Calculated properties

rhombohedral CdTiO3 (cadmium titanate) in No. 161
functional: hybrid DFT (HSE06)
computed energy gap: 4.11 eV
expt.: CdTiO3 (Pnma): band gap 2.8 eV (powder, diffuse reflectance)

trigonal As3HSi5 in No. 164
functional: hybrid DFT (HSE06)
computed energy gap: 1.52 eV

hexagonal BaO (barium oxide) in No. 194
functional: hybrid DFT (HSE06)
computed energy gap: 3.70 eV
expt.: BaO (NaCl structure, Fm-3m): band gap 3.98 eV (2 K, direct, at X)

monoclinic Cu3La4O12W in No. 14
functional: r²SCAN+U
computed energy gap: 1.19 eV